First-principles data

compound	space group	case	functional	remark	m_e* [mₑ]	measured
B3Sb2As	Imm2	-	r2SCAN	-	0.29	-
cubic BAs	F-43m, No. 216	-3% equibiaxial strain in (001)	PBEsol	-	0.29	-
HfSiC2	P-4m2	-	LAK	doubtful: the gap is so narrow that the bands may be inverted	0.40	-
rock-salt BaS	-	-	PBEsol	-	0.42	-
Na2Te	Fm-3m, No. 225	-0.8% equibiaxial strain in (001)	WC	-	0.22	-
GaYN2	P-4m2, No. 115	-	WC	-	0.22	-
K2NiF4-type Cs2CdCl4	-	-	WC	-	0.51	-
ScInGaN3	P3m1, No. 156	-	PBE	-	0.38	-
zinc-blende GaAs	F-43m, No. 216	-1.5% equibiaxial strain in (111)	PBE	doubtful: the gap is so narrow that the bands may be inverted	0.02	unstrained GaAs (cubic, F-43m): electron mass = 0.067 m_e (300 K)
GaAl2P3	I-4m2, No. 119	-	r2SCAN+D3(BJ)	doubtful	0.33	-
rock-salt MgSe	-	uniaxially strained by -1.5% along [110]	PBEsol	doubtful	0.29	-
zinc-blende CuCl	F-43m	-	GFN1-xTB (tight binding)	-	0.41	electron mass = 0.5 m_e (quoted handbook value)
rutile MgF2	P42/mnm	-	PBE	-	0.52	-
rock-salt BaTe	Fm-3m, No. 225	+2% equibiaxial strain in (001)	r2SCAN	doubtful	0.40	-
delafossite CuInO2	R-3m, No. 166	-	WC	-	0.46	-
BaCO3	R3m, No. 160	uniaxially strained by +1.5% along [0001]	PBEsol	-	0.87	-
NaNCO	R3m, No. 160	+1% equibiaxial strain in (0001)	r2SCAN	-	0.63	-
Na2HgO2	I4/mmm, No. 139	-3% equibiaxial strain in (001)	PBEsol	-	0.59	-
Na2LiF3	Immm, No. 71	-	PW91	-	0.63	-
NaTaN2	R-3m, No. 166	-2.4% equibiaxial strain in (11-20)	GLLB-SC	doubtful	0.65	-
wurtzite MgTe	P63mc	-	PBEsol	-	0.17	-
zinc-blende AlP	-	-	PBE	-	0.33	-
ordered Ga0.25Al0.75N	I-42m, No. 121	-1.5% equibiaxial strain in (100)	PBE	doubtful	0.39	-
BaMg2BiAs	C2/m, No. 12	-	PBEsol	-	0.34	-